Simulation summary

cubic K2NiF6 (potassium hexafluoronickelate) in Fm-3m was studied in DFT (PBEsol), where its E_f equals -2.23 eV per atom. As measured, K2NiF6 (Fm-3m) has a formation enthalpy of -1963 kJ/mol (at 298 K, by solution calorimetry). SiGe in P-3m1 was studied in DFT (r2SCAN) (remark: doubtful: it includes the strain energy of another functional's geometry), where its E_f equals 0.03 eV per atom. Within DFT (PBE), orthorhombic SnBi2GeO7 in Imma is found to have an E_f of -1.45 eV per atom. CuGaSSe in Cc was studied in DFT (PBEsol), where its E_f equals -0.53 eV per atom. Within MACE-MPA-0 (machine-learned potential), tetragonal In8La6ICl in I4/m is found to have an E_f of -0.81 eV per atom. Within PET-OMat-S (machine-learned potential), PbTl2GeTe2 in R3m (remark: doubtful: it includes the strain energy of another functional's geometry) is found to have an E_f of 0.03 eV per atom. Within DFT (r2SCAN), tetragonal TaVC2 in P4/mmm is found to have an E_f of -0.61 eV per atom. wurtzite boron phosphide was studied in DFT (PBEsol), where its E_f equals -0.43 eV per atom. In the lab, BP (cubic, F-43m) shows a formation enthalpy of -27.6 kcal/mol (298 K). SiAs2O7 in P63/m was studied in DFT (r2SCAN) (remark: doubtful), where its E_f equals -1.73 eV per atom. L12 Ni3Mn in Pm-3m was studied in DFT (PBE), where its E_f equals -0.12 eV per atom. Within MACE-MPA-0 (machine-learned potential), orthorhombic SnSi3O8 in Pmmm is found to have an E_f of -2.39 eV per atom. monoclinic Sb3GaSe4Te2 in Cm was studied in DFT (LDA) (remark: doubtful: it includes the strain energy of another functional's geometry), where its E_f equals -0.21 eV per atom. Within rev-vdW-DF2, a sheet of GeTe in Ibam (1 layer) is found to have an E_f of 0.12 eV per atom. Ti2C in R-3m was studied in PBE+rVV10L (remark: doubtful: it includes the strain energy of another functional's geometry), where its E_f equals -0.69 eV per atom. BaBiO2Br in I4mm was studied in MACE-MPA-0+D3(BJ) (machine-learned potential), where its E_f equals -2.11 eV per atom. Within PBEsol+D3, orthorhombic MgNa2Cl4 in Pbam (remark: doubtful: it includes the strain energy of another functional's geometry) is found to have an E_f of -2.12 eV per atom. cubic SnS2 (tin(IV) sulfide) in Fd-3m was studied in SevenNet-l3i5 (machine-learned potential), where its E_f equals -0.37 eV per atom. When SnS2 (P-3m1) is measured, the formation enthalpy is -167 kJ/mol (298 K). cubic Hg4Te3S in P-43m was studied in SCAN (remark: doubtful: it includes the strain energy of another functional's geometry), where its E_f equals -0.15 eV per atom. Within DFT (PBE), InGa2Al3P6 in Cm is found to have an E_f of -0.49 eV per atom. orthorhombic CdNi3Ti3Si2 in Amm2 was studied in DFT (PBEsol), where its E_f equals -0.54 eV per atom. In5As4Sb in R3m was studied in DFT (r2SCAN), where its E_f equals -0.35 eV per atom. MgZnO2 in P3m1 was studied in DFT (PBE), where its E_f equals -2.05 eV per atom. tetragonal CdZnHg2Te4 in I-42m was studied in DFT (r2SCAN) (remark: doubtful: it includes the strain energy of another functional's geometry), where its E_f equals -0.39 eV per atom. hexagonal LaLu in P-6m2 was studied in revPBE+D3(BJ) (remark: doubtful: it includes the strain energy of another functional's geometry), where its E_f equals 0.09 eV per atom.